1. Cs2AgSbCl6 (P4/mmm): PET-MAD-S 1.6 (machine-learned potential) cell volume per atom 31.5 Å³/atom [measured: Cs2AgSbCl6 (Fm-3m): volume = 30.32 Å³/atom (213 K, diffraction)]
2. CaZrPt2Pb (Cmmm), at 2 GPa: r2SCAN+rVV10 (remark: doubtful: the k-mesh, or the interpolation on it, may be too coarse) mean density of states in a window of roughly ±0.2 eV centred on E_F 0.464 states/eV per atom
3. Cu2CdTiTe4 (I-42m), +0.5% [110] uniaxial strain: PBEsol (remark: doubtful: the gap is so narrow that the bands may be inverted) electron band mass 0.71 m_0
4. NiV2O3F6 (Cc): PBE+U a-axis lattice constant 9.235 Å, b-axis length 5.317 Å, cell length c 13.32 Å, conventional unit-cell parameter β 90.60 deg
5. ScAlO3 (Cm): mBJ (remark: doubtful) electron band mass 2.04 m_0
6. MgSnNb2O8 (Amm2): PBE m_h* (harmonic average over directions) 1.556 m_0
7. InAl2BN4 (Pm): HSE06 calculated smallest valence-to-conduction band gap at the same k-point 3.400 eV
8. CdGeCl6, sheet: r2SCAN+rVV10 calculated energy gap 3.17 eV
9. ZnGeN2 (R3m), under 12 GPa pressure: PET-OMAD-S+D3(BJ) (machine-learned potential) lowest ω_opt(Γ) (< 0 if imaginary) 108.2 cm^-1
10. ScInGaN3 (Cm), -0.8% (100) biaxial strain: PBEsol largest Ga–ligand distance in the first coordination shell 2.017 Å, relative change in the (100) interplanar spacing 0.762 %
11. La2GeSiO7 (Cm): r²SCAN enthalpy of formation -3.09 eV atom⁻¹
12. Sc2Ti2Se7 (C2/m): LDA+U (remark: doubtful) m_h* (harmonic average over directions) 0.366 m_0
13. Ga2B3N4As (R3m), +2.4% (0001) biaxial strain: PBE+D3(BJ) relative change in the (0001) interplanar spacing -0.158 %
14. Rb5CuSe3 (P-62m), +3% biaxial strain in the (11-20) plane, other dimensions held: HSE06 calculated smallest valence-to-conduction band gap at the same k-point 1.252 eV
15. Ta3V3B8 (Cm), -2.4% (001) biaxial strain: PBEsol cell volume per atom 9.0 Å³/atom
16. ferroelectric LiNbO3 (R3c): PBE G_Hill 56.79 GPa, VRH-averaged elastic modulus E 144.2 GPa, c11 185.1 GPa, c12 58.06 GPa, c13 60.16 GPa [measured: shear modulus = 66.86 GPa (trigonal, single crystal, 298 K, Hill average of single-crystal constants, adiabatic, ultrasonic pulse), Young's modulus = 170 GPa, C11 = 203 GPa (single crystal, constant field), C12 = 53 GPa (single crystal), C13 = 75 GPa (single crystal)]